Computed values

3C-silicon carbide in F-43m, cubic, ε_biax = +0.5% in the (110) plane
functional: AM05
calculated band-gap energy: 1.19 eV
experimental value: unstrained SiC (3C, F-43m): band gap = 2.2 eV (298 K)

YOs2P2 in I4/mmm, tetragonal
functional: r2SCAN meta-GGA
formation energy per atom: -0.86 eV per atom

Li2HgSiSe4 in I-4, tetragonal
functional: DFT (PBEsol)
remark: doubtful
hole effective mass (harmonic mean over directions): 1.040 mₑ

AuSiAs in R3m, rhombohedral
functional: DFT (PBEsol)
second-order elastic constant C13: 39.93 GPa
second-order elastic constant C33: 320.8 GPa
second-order elastic constant C44: 12.02 GPa
Voigt-Reuss-Hill Poisson ratio ν_VRH: 0.309

CsNa4Cl5 in Immm, orthorhombic
functional: mTASK
remark: doubtful
hole effective mass (harmonic mean over directions): 1.106 mₑ

WC-type tantalum carbide in P-6m2, hexagonal
functional: HSE06 hybrid DFT
volume: 11.4 Å^3/atom
experimental value: TaC (Fm-3m): volume = 11.04 Å³/atom (diffraction)

Ti3Ru in Immm, orthorhombic
functional: DFT (PBEsol)
volume: 15.2 Å^3/atom

MgCdPd3Si in R3m
functional: DFT (PBEsol)
near-Fermi-level density of states (DOS, window half-width ≈ 0.4 eV): 0.275 states/eV per atom
highest Γ-point phonon frequency of the simulation cell: 427.9 1/cm

NaIrSe2 in R-3m, rhombohedral
functional: RS-DDH
calculated lowest direct bandgap: 1.502 eV

PtGe (platinum monogermanide) in P213, cubic
functional: DFT (PBEsol)
volume: 16.1 Å^3/atom
experimental value: PtGe (Pnma): volume = 16.08 Å³/atom (diffraction)

Hf5Pt3 in P-4m2, on the lattice of Ti5Pt3
functional: PET-MAD-S 1.6 (machine-learned potential)
lowest ω_opt(Γ) (< 0 if imaginary): 96.02 1/cm

cubic copper nitride, +2.25% equibiaxial strain in (001), other strain components zero
functional: r2SCAN meta-GGA
lowest ω_opt(Γ) (< 0 if imaginary): 90.57 1/cm

Pt2Co3 in R-3m, rhombohedral
functional: r2SCAN meta-GGA
near-Fermi-level density of states (DOS, window half-width ≈ 0.2 eV): 0.788 states/eV per atom
degree of spin polarisation around EF: -60.47 %
polycrystalline shear modulus in the Voigt-Reuss-Hill approximation: 106.9 GPa
Young's modulus (Voigt–Reuss–Hill average): 278.4 GPa
second-order elastic constant C11: 422.2 GPa
second-order elastic constant C12: 154.9 GPa

Cu2GaAlO4 in P-3m1, trigonal
functional: PET-OMAD-S (machine-learned potential)
volume: 10.4 Å^3/atom

NaAl2BiO6 in R3
functional: TM
remark: doubtful
hole effective mass (harmonic mean over directions): 2.768 mₑ

Mn2FeGe3 in Cmmm, orthorhombic
functional: HSE06 hybrid DFT
calculated band-gap energy: 0.00 eV

Rb2ZnSiTe4 in I-42m, tetragonal
functional: HSE06 hybrid DFT
calculated lowest direct bandgap: 2.118 eV

BaB2HfO6 in R-3
functional: AK13
mean clamped-ion dielectric constant: 3.016
n_avg (long-wavelength limit, mean over directions): 1.737
ne − no: -0.140

Sr2CdSn3 in Cm, monoclinic
functional: r2SCAN meta-GGA
volume: 30.3 Å^3/atom

Hf2TiRh9 in P-3m1, trigonal
functional: r2SCAN meta-GGA
lowest ω_opt(Γ) (< 0 if imaginary): 88.76 1/cm

Zn2SnSiN4 in I-4, tetragonal
functional: DFT (PBEsol)
lowest ω_opt(Γ) (< 0 if imaginary): 156.7 1/cm
mean clamped-ion dielectric constant: 6.315
orientation-averaged phonon thermal conductivity at 300 K: 39.68 W m-1 K-1
κph(300 K) perpendicular to the c axis: 39.72 W m-1 K-1
lattice thermal conductivity in the c direction at 300 K: 39.59 W m-1 K-1
isotopically pure lattice thermal conductivity κ_pure at 300 K, averaged over x, y and z: 43.65 W m-1 K-1

SnGe3 in P-4m2, tetragonal, ε_biax = +1% in the (001) plane
functional: r2SCAN meta-GGA
volume: 26.1 Å^3/atom

BaSrCd2F8 in Cm, monoclinic
functional: AK13
remark: doubtful
hole effective mass (harmonic mean over directions): 3.112 mₑ

B7P2As3Sb2 in R3m, rhombohedral, ε_biax = +3.6% in the (11-20) plane
functional: r2SCAN meta-GGA
remark: doubtful: two programs disagree under PBEsol
strain energy per atom: 37.24 meV atom⁻¹

RuRhCdSn in F-43m, cubic
functional: SOGGA11
second-order elastic constant C44: 73.46 GPa
Voigt-Reuss-Hill Poisson ratio ν_VRH: 0.311
longitudinal acoustic velocity (polycrystalline average): 4.725 km/s
vt (polycrystal): 2.472 km/s
θD from the mean sound velocity: 320.9 K

HfPt3Zr4N2 in Fmmm
functional: HSE03
volume: 16.7 Å^3/atom

Ir2PdGe3 in P4/mmm
functional: DFT (PBEsol)
volume: 14.6 Å^3/atom

MgHg3O4 in Cmmm, orthorhombic
functional: SevenNet-l3i5 (machine-learned potential)
highest Γ-point phonon frequency of the simulation cell: 400.3 1/cm

GeO2 (germanium dioxide) in P21/c, monoclinic
functional: PET-OMat-S+D3(BJ) (machine-learned potential)
volume: 14.8 Å^3/atom
experimental value: GeO2 (P42/mnm): volume = 9.21 Å³/atom (diffraction)

Pt3Pd2Cu in P-3m1, trigonal
functional: HSE06 hybrid DFT
volume: 14.6 Å^3/atom

Zn2Cd2SSeTe2 in Fmm2, orthorhombic
functional: HSE06 hybrid DFT
highest Γ-point phonon frequency of the simulation cell: 259.7 1/cm
alloy formation enthalpy from the I-42m parent compounds Cd4SSeTe2 and Zn4SSeTe2: 11.58 meV atom⁻¹

Y2PtCu in Fm-3m, cubic
functional: HSE06 hybrid DFT
near-Fermi-level density of states (DOS, window half-width ≈ 0.2 eV): 0.459 states/eV per atom
avg. Fermi velocity vF: 7.558 10⁵ m/s